SevenNet-l3i5 (machine-learned potential) predicts that ω-titanium has a volume per atom of 17.0 A^3/atom. Measurements on Ti (P63/mmc) find a volume of 17.66 Å³/atom (diffraction).

PBEsol gives In2GaScN4 (I-4) (+1.6% biaxial strain in the (100) plane) (remark: doubtful) a hole effective mass (harmonic mean over directions) of 1.688 mₑ.